Compound, Symmetry, System, Functional, Volume per atom [Å³ per atom], experiment
trigonal Zn2SSe, #156, (0001) in-plane biaxial strain of +1%, LDA, 20.5, -
CdZnSe2, P-4m2, -, CHGNet 0.3.0 (machine-learned potential), 26.6, -
orthorhombic Al4NiTi, #38, -, GGA-PBE, 14.7, -
rock-salt TiN, #225, -, PET-MAD-S 1.6 (machine-learned potential), 9.5, volume = 9.51 Å³/atom (diffraction)